{"compound": "KNaGdTaO5", "space_group": "P4/nmm, no. 129", "method": "MACE-MPA-0 (machine-learned potential)", "mean atomic volume [Å3/atom]": 15.4}
{"compound": "PbMnBr4", "space_group": "P2/m, no. 10", "method": "r2SCAN+rVV10", "mean atomic volume [Å3/atom]": 30.7}
{"compound": "YScSi", "space_group": "I4/mmm", "method": "r2SCAN+D3(BJ)", "mean atomic volume [Å3/atom]": 22.5}
{"compound": "CaLa4Ag5", "space_group": "P4/mmm, no. 123", "method": "DFT-PBEsol", "mean atomic volume [Å3/atom]": 26.0}
{"compound": "RbLaS2", "space_group": "R-3m, no. 166", "method": "DFT-HSE06", "mean atomic volume [Å3/atom]": 30.7, "measured": "volume 30.54 Å³/atom (293 K, diffraction)"}
{"compound": "CdZn2S2Se", "space_group": "R3m, no. 160", "method": "r2SCAN+D4", "mean atomic volume [Å3/atom]": 22.1}
{"compound": "Pd6TeS", "space_group": "Amm2", "method": "DFT-r2SCAN", "remark": "doubtful: it relaxed to a cell whose proportions differ from the given one's by over 8%", "mean atomic volume [Å3/atom]": 17.2}
{"compound": "Ga2STe2", "space_group": "Cm", "method": "DFT-r2SCAN", "mean atomic volume [Å3/atom]": 29.2}
{"compound": "L12 Fe3Ga", "space_group": "Pm-3m, no. 221", "method": "DFT-r2SCAN", "mean atomic volume [Å3/atom]": 12.1, "measured": "volume 12.67 Å³/atom (diffraction)"}
{"compound": "Sr2NiO4", "space_group": "I4/mmm", "method": "PET-OMat-S (machine-learned potential)", "mean atomic volume [Å3/atom]": 13.5}
{"compound": "NaTl2CrCl6", "space_group": "P-3m1", "method": "CHGNet 0.3.0 (machine-learned potential)", "mean atomic volume [Å3/atom]": 31.2}
{"compound": "Ni6Pd2Sn3Sb", "space_group": "Pmm2, no. 25", "method": "DFT-r2SCAN", "mean atomic volume [Å3/atom]": 16.1}